DFT results

rhombohedral Al4C3 (R-3m), +2% uniaxial strain along [11-20] / hybrid DFT (HSE06) / computed smallest direct gap 2.873 eV
Mg3Zn2Se2Te3 (R3m), +2% biaxial strain in the (10-10) plane / DD-RSH-CAM / computed smallest direct gap 2.202 eV
KRbLaAsSe4 (P2/m) / DFT (r2SCAN) / computed smallest direct gap 1.677 eV
potassium tin zinc telluride K2SnZn2Te4 (C2/m) / DFT (r2SCAN) / computed smallest direct gap 1.024 eV
monoclinic Ga2O3, (001)-plane biaxial strain: +2% / hybrid DFT (HSE06) / computed smallest direct gap 3.884 eV; vs observed: unstrained Ga2O3 (β, C2/m): smallest direct gap = 4.9 eV (ARPES)
InAsO4 (Cmmm) / ωB97X / computed smallest direct gap 6.882 eV
LaSF (P-6m2) / B1WC / computed smallest direct gap 2.568 eV; vs observed: LaSF (P4/nmm): band gap = 2.71 eV (powder, diffuse reflectance)
Zr3N4 (R-3m), +1.6% biaxial strain in the (0001) plane / DFT-LDA / computed smallest direct gap 0.829 eV; vs observed: unstrained Zr3N4 (cubic (c-Zr3N4), I-43d): band gap = 1.6 eV
InS (P-6m2), on the lattice of InSe / r²SCANh / computed smallest direct gap 1.381 eV; vs observed: unstrained InS (Pnnm): smallest direct gap = 2.44 eV (single crystal, 300 K, optical measurements)
magnesium cadmium zinc telluride Mg2CdZn2Te5 (I-4m2) / r²SCAN+D4 / computed smallest direct gap 1.936 eV
NiAs-type MgTe (P63/mmc), (11-20)-plane biaxial strain: -1.5% / GLLB-SC / computed smallest direct gap 3.392 eV; vs observed: unstrained MgTe (F-43m): band gap = 3.67 eV (2 K)
MgCd2BeSSe3 (Pm) / B3PW91 / computed smallest direct gap 2.452 eV
gamma-InSe, uniaxial [11-20] strain of -2.4% / HSE06+D3(BJ) / computed smallest direct gap 1.320 eV; vs observed: unstrained InSe (rhombohedral, R3m): smallest direct gap = 1.35 eV
Al4SbAsBi2 (I-4), at the lattice parameters of Ga4SbAsBi2 / hybrid DFT (HSE06) / computed smallest direct gap 1.131 eV
Ga4AlAs3N2 (C2), at 16 GPa / HLE17 / computed smallest direct gap 1.514 eV
GaAlB2N4 (Amm2) / DFT (PBEsol) / computed smallest direct gap 3.125 eV
WAlO4 (C2/m), +0.5% biaxial strain in the (010) plane / hybrid DFT (HSE06) / computed smallest direct gap 2.381 eV / energy relative to the unstrained cell 0.807 meV/atom / mean in-plane stress, positive in tension 2.613 GPa
MgB2SeS3 (Cm), (100)-plane biaxial strain: +1.5% / hybrid DFT (HSE06) / computed smallest direct gap 3.158 eV / energy relative to the unstrained cell 2.966 meV/atom / mean in-plane stress, positive in tension 1.710 GPa
Zn4SbPN6 (Cm) / DFT (r2SCAN) / computed smallest direct gap 1.825 eV
ordered In0.875Al0.125As (F-43m) / hybrid DFT (HSE06) / computed smallest direct gap 0.695 eV
RbKH2Cl4 (I422) / DD-RSH-CAM+SOC / computed smallest direct gap 9.019 eV
ordered Mg0.6Zn0.4O (I4/mmm), shear strain of +1.8% between the [001] and [100] directions / B3LYP / computed smallest direct gap 5.270 eV
strontium lead vanadium oxide SrPbV2O8 (P-3), at the lattice parameters of SrGeV2O8 / DFT (r2SCAN) / computed smallest direct gap 3.175 eV
moganite (SiO2) (C2/c), +0.5% biaxial strain in the (010) plane / optB88-vdW / computed smallest direct gap 6.002 eV; vs observed: unstrained SiO2 (P42/mnm): optical gap = 8.75 eV (single crystal, 290 K, optical absorption threshold)
francium zinc fluoride Fr2ZnF4 (I4/mmm) / hybrid DFT (HSE06) / computed smallest direct gap 7.015 eV / shear modulus (Hill average) 12.64 GPa / Young's modulus (Hill average) 32.47 GPa / elastic constant C11 49.46 GPa / elastic constant C12 23.80 GPa / elastic constant C13 15.24 GPa
sodium actinium scandium selenide Na2AcScSe4 (P2/m) / DD-RSH-CAM / computed smallest direct gap 3.066 eV
ordered BeS0.5Se0.5 (P-4m2), +1.6% axial strain along [110] at fixed cross-section / PBEsol+D3(BJ) / computed smallest direct gap 2.457 eV
barium titanium tantalum oxide BaTiTa2O8 (C2/m), at the lattice parameters of BaTiV2O8 / DFT (PBEsol) / computed smallest direct gap 3.143 eV
GeSe2 (P41212) / r²SCAN-L / computed smallest direct gap 1.608 eV; vs observed: GeSe2 (P21/c): band gap = 2.5 eV (crystalline)
Ga2BiSbO8 (Immm), at the lattice parameters of Al2BiSbO8 / HISS+SOC / computed smallest direct gap 3.765 eV
Cd3Hg3Se5Te (P3m1), -0.5% biaxial strain in the (10-10) plane / HISS / computed smallest direct gap 0.316 eV / energy relative to the unstrained cell 0.435 meV/atom / mean in-plane stress, positive in tension -0.463 GPa
sodium lithium silver iodide NaLi2AgI4 (I-42m) / TPSSh / computed smallest direct gap 4.147 eV